DFT results

TlPt2Se3 (P-3m1), (0001) surface
functional: r²SCAN+rVV10
depth of the conduction band minimum below the vacuum level in semilocal DFT: 4.21 eV
IE (semilocal DFT): 4.49 eV

scheelite SrWO4 (I41/a), (001) surface
functional: r²SCAN+U
depth of the conduction band minimum below the vacuum level in semilocal DFT: 2.56 eV
IE (semilocal DFT): 7.59 eV

Sc2Ge2O7 (Fd-3m), (100) surface
functional: r2SCAN
remark: a learned potential puts a cut that couldn't be used 0.37 J/m² lower
depth of the conduction band minimum below the vacuum level in semilocal DFT: 3.56 eV
IE (semilocal DFT): 7.81 eV

(100)-oriented spinel cadmium gallate surface
functional: r2SCAN
depth of the conduction band minimum below the vacuum level in semilocal DFT: 4.63 eV
IE (semilocal DFT): 6.98 eV

(101)-oriented CF-type monocalcium aluminate surface
functional: r2SCAN
remark: about 3.9 eV less on a face of like energy
depth of the conduction band minimum below the vacuum level in semilocal DFT: 2.28 eV
IE (semilocal DFT): 7.75 eV

(001)-oriented monoclinic Sr2LaSbO6 surface (P2_1/c)
functional: r2SCAN
remark: edges about 1.0 eV deeper on a face of like energy
depth of the conduction band minimum below the vacuum level in semilocal DFT: 0.35 eV
IE (semilocal DFT): 4.91 eV

C40 CrSi2 (P6222), (0001) surface
functional: r²SCAN+rVV10
depth of the conduction band minimum below the vacuum level in semilocal DFT: 3.61 eV
IE (semilocal DFT): 4.18 eV

Zn4TeS3 (Pmm2), (010) surface
functional: r²SCAN+rVV10
depth of the conduction band minimum below the vacuum level in semilocal DFT: 3.77 eV
IE (semilocal DFT): 5.29 eV

(10-10)-oriented hexagonal tetrapotassium pyrophosphate surface (P6_3/mmc)
functional: r2SCAN
remark: the crystal distorts in a learned potential
depth of the conduction band minimum below the vacuum level in semilocal DFT: -0.05 eV
IE (semilocal DFT): 4.31 eV

(31-1)-oriented monoclinic Ca2Ti3O8 surface (C2/m)
functional: r²SCAN+rVV10
depth of the conduction band minimum below the vacuum level in semilocal DFT: 3.63 eV
IE (semilocal DFT): 6.87 eV

LaB3O6 (C2/c), (10-1) surface
functional: r2SCAN
depth of the conduction band minimum below the vacuum level in semilocal DFT: 1.44 eV
IE (semilocal DFT): 6.87 eV

Ba3Mo2O9 (R-3c), (01-12) surface
functional: r2SCAN
depth of the conduction band minimum below the vacuum level in semilocal DFT: 2.93 eV
IE (semilocal DFT): 6.18 eV

(001)-oriented monoclinic Ba2GeSi3O10 surface (P2_1)
functional: r²SCAN+rVV10
remark: from the mean of two faces 1.9 eV apart; a learned potential puts a cut that couldn't be used 0.61 J/m² lower
depth of the conduction band minimum below the vacuum level in semilocal DFT: 1.83 eV
IE (semilocal DFT): 6.75 eV

Ag2HgSiTe2Se2 (C2), (100) surface
functional: r²SCAN+rVV10
depth of the conduction band minimum below the vacuum level in semilocal DFT: 4.30 eV
IE (semilocal DFT): 4.90 eV

Cu2ZnSiTeS3 (Cm), (110) surface
functional: r²SCAN+rVV10
remark: from the mean of two faces 1.1 eV apart; a learned potential puts a cut that couldn't be used 0.06 J/m² lower
depth of the conduction band minimum below the vacuum level in semilocal DFT: 3.74 eV
IE (semilocal DFT): 4.93 eV

(100)-oriented triclinic samarium selenite surface (P-1)
functional: r²SCAN+rVV10
remark: 4f levels left out
depth of the conduction band minimum below the vacuum level in semilocal DFT: 2.69 eV
IE (semilocal DFT): 6.96 eV

Sc2Ti3O9 (C2/m), (001) surface
functional: r²SCAN+rVV10
remark: a learned potential puts a cut that couldn't be used 0.42 J/m² lower; the crystal distorts in a learned potential
depth of the conduction band minimum below the vacuum level in semilocal DFT: 5.55 eV
IE (semilocal DFT): 7.41 eV

(100)-oriented monoclinic RbTaSBr4 surface (C2)
functional: r²SCAN+rVV10
depth of the conduction band minimum below the vacuum level in semilocal DFT: 4.79 eV
IE (semilocal DFT): 6.97 eV

(10-14)-oriented rhombohedral NaHoTe2 surface (R-3m)
functional: r²SCAN+rVV10
remark: about 1.8 eV less on a face of like energy; 4f levels left out
depth of the conduction band minimum below the vacuum level in semilocal DFT: 3.52 eV
IE (semilocal DFT): 4.97 eV

(110)-oriented weberite-type calcium pyroantimonate surface
functional: r²SCAN+rVV10
depth of the conduction band minimum below the vacuum level in semilocal DFT: 4.45 eV
IE (semilocal DFT): 7.23 eV

(100)-oriented monoclinic HfTeSe4 surface (P2/m)
functional: r²SCAN+rVV10
depth of the conduction band minimum below the vacuum level in semilocal DFT: 4.74 eV
IE (semilocal DFT): 5.73 eV

(001)-oriented monoclinic Ga2(SO4)(TeO3)(OH)2 surface (P2_1/m)
functional: r²SCAN+rVV10
depth of the conduction band minimum below the vacuum level in semilocal DFT: 4.23 eV
IE (semilocal DFT): 9.17 eV

(100)-oriented orthorhombic La4O4Se3 surface (Amm2)
functional: r²SCAN+rVV10
remark: a learned potential puts a cut that couldn't be used 0.14 J/m² lower
depth of the conduction band minimum below the vacuum level in semilocal DFT: 3.07 eV
IE (semilocal DFT): 4.64 eV

(110)-oriented sphalerite-type cadmium selenide surface
functional: r²SCAN+rVV10
depth of the conduction band minimum below the vacuum level in semilocal DFT: 4.94 eV
IE (semilocal DFT): 5.96 eV
experiment: CdSe (P63mc): electron affinity = 4.87 eV (photoemission ionisation energy minus band gap); CdSe (phase not stated): ionisation energy = 6.62 eV (single crystal, (110) face, 1x1 surface)

Ga2TeSe2 (I41md), (110) surface
functional: r²SCAN+rVV10
depth of the conduction band minimum below the vacuum level in semilocal DFT: 3.62 eV
IE (semilocal DFT): 5.55 eV

zircon (ZrSiO4), (100) surface
functional: r2SCAN
depth of the conduction band minimum below the vacuum level in semilocal DFT: 2.93 eV
IE (semilocal DFT): 8.17 eV

(010)-oriented monoclinic CuAlTeSe surface (Cc)
functional: r²SCAN+rVV10
depth of the conduction band minimum below the vacuum level in semilocal DFT: 3.69 eV
IE (semilocal DFT): 5.23 eV

(001)-oriented K2NiF4-type potassium tetrafluorozincate surface
functional: r²SCAN+rVV10
depth of the conduction band minimum below the vacuum level in semilocal DFT: 0.55 eV
IE (semilocal DFT): 5.60 eV

(101)-oriented monoclinic GaAl2N3 surface (Cm)
functional: r²SCAN+rVV10
depth of the conduction band minimum below the vacuum level in semilocal DFT: 2.13 eV
IE (semilocal DFT): 6.18 eV

(001)-oriented tetragonal Bi3O2S3 surface (I4/mmm)
functional: r²SCAN+rVV10
depth of the conduction band minimum below the vacuum level in semilocal DFT: 4.20 eV
IE (semilocal DFT): 4.75 eV

(001)-oriented monoclinic PbS3 surface (P2_1/m)
functional: r²SCAN+rVV10
remark: from the mean of two faces 0.6 eV apart
depth of the conduction band minimum below the vacuum level in semilocal DFT: 4.39 eV
IE (semilocal DFT): 4.62 eV

(110)-oriented zinc-blende gallium arsenide surface
functional: r²SCAN+rVV10
depth of the conduction band minimum below the vacuum level in semilocal DFT: 3.92 eV
IE (semilocal DFT): 5.11 eV
experiment: electron affinity = 4.07 eV (single crystal, (110) face, photoelectric threshold minus gap), ionisation energy = 5.56 eV ((110) face)